Calculated properties

V5Cr4Ni (P4/mmm), (101) facet, 8.5 Å thick film; HISS; calculated band gap 0.00 eV
MgZn3S3Se (P3m1), (11-20) facet, 3.9 Å thick film; HSE06 hybrid DFT; calculated minimum vertical band gap 4.088 eV
cubic AlN (F-43m), Ag_Al center, 1 of 27 replaced; r2SCAN meta-GGA; total spin magnetic moment of the cell 2 μB; maximum spin magnetic moment on a single atom 0.344 μB
Hf3ZrNi4Ga2Sb2 (C2); GGA-PBEsol; hole effective mass (harmonic mean over directions) 0.634 m_e; mixing enthalpy with respect to I-42d Zr2Ni2GaSb and I-42d Hf2Ni2GaSb 0.250 meV per atom
TaCo3 (P63/mmc), (10-10) facet, 8.8 Å thick film; EAM (force field); surface energy per unit area 2.53 J m⁻²
Ti2Ta (P6/mmm), (10-11) facet, 11.3 Å thick film; r²SCAN+SOC; calculated band gap 0.00 eV
HfSn3O8 (Immm), neutral v_O center (site 1 of 3), 24-atom simulation cell; HISS; calculated largest E_g near the Fermi energy 1.660 eV; calculated energy separation between the highest filled and lowest empty states 1.660 eV
Cr (Pm-3n), Ti substituting for Cr (14-fold site), 1 in 32; r²SCAN-L; substitution energy 0.26 eV
Ti4MoNi (P4/mmm); r2SCAN meta-GGA; calculated band gap 0.00 eV
MgLa2Zn4In3 (C222), Au_In center (4-fold site), 1 of 9 replaced; HSE06 hybrid DFT (remark: doubtful: it includes the strain energy of another functional's geometry); substitution energy 0.06 eV
Mg4Ir2GeSi (P-6m2), (11-20) facet, 8.4 Å thick film; HSE06 hybrid DFT; calculated band gap 0.00 eV
Fe5Si3 (I4/mcm), Ga_Si center (next to 8 Fe and 2 Si), 1 of 12 replaced; GGA-PBEsol; unit-cell parameter a 8.771 Å; c 4.563 Å; mean distance between the dopant and its 10 nearest neighbours 2.388 Å; relative variation of the volume per atom 0.916 %
LaZn3Si (Fmm2); N12; DOS near E_F (about ±0.4 eV) 0.297 states/eV per atom
Fe2NiTe2 (Ibam), 2D form, 1L; r²SCAN+rVV10; DOS near E_F (about ±0.2 eV) 0.591 states/eV per atom; spin polarization near the Fermi level -28.96 %; maximum spin magnetic moment on a single atom 3.114 μB
Rb2KAs (P63/mmc); GGA-PBEsol; DOS near E_F (about ±0.2 eV) 0.583 states/eV per atom; G_Hill 6.57 GPa; isotropic Young's modulus in the Voigt–Reuss–Hill (VRH) scheme 16.88 GPa; elastic stiffness coefficient c11 23.08 GPa; elastic stiffness coefficient c12 10.81 GPa; elastic stiffness coefficient c13 5.71 GPa
AgSbS2 (Pnma); HISS; calculated band gap 2.27 eV [measured: AgSbS2 (phase not stated): band gap 1.72 eV]
PdN2O6 (P21/c), sheet, 1 layer; HSE06 hybrid DFT; calculated band gap 3.65 eV
Rb2PdH4 (I4/mmm), (100) facet, 6.0 Å thick film; r2SCAN meta-GGA; surface energy per unit area 0.22 J m⁻²
Nb2Co3Ag (Ama2), (010) facet, 4.1 Å thick film; r2SCAN meta-GGA; DOS near E_F (about ±0.2 eV) 0.915 states/eV per atom; spin polarization near the Fermi level -34.42 %; maximum spin magnetic moment on a single atom 2.009 μB
Ti2NbPd8 (P-1), Au_Pd center (site 1 of 4), 1 of 24 replaced; r2SCAN meta-GGA; substitution energy 0.20 eV
Li2O (P42/mnm); optB88-vdW; mean atomic volume 9.9 A^3/atom [measured: Li2O (Fm-3m): volume 8.26 Å³/atom (diffraction)]
Rb3K3Pd3SiC5 (P3), distant dopant pair; GGA-PBEsol; calculated largest E_g near the Fermi energy 0.854 eV; calculated energy separation between the highest filled and lowest empty states 0.854 eV
Mn3Fe2Co3 (Pmm2); GGA-PBEsol (remark: doubtful); mixing enthalpy with respect to Pmm2 Mn3Fe5 and Pmm2 Mn3Co5 1.102 meV per atom; polycrystalline Poisson's ratio ν (Hill average) 0.245; v_L (polycrystal) 7.282 km s⁻¹; aggregate shear-wave velocity V_S 4.229 km s⁻¹; Debye temperature (elastic) 647.5 K
WMo2Co2 (I4mm); r²SCAN+rVV10 (remark: doubtful: it includes the strain energy of another functional's geometry); formation enthalpy 0.12 eV per atom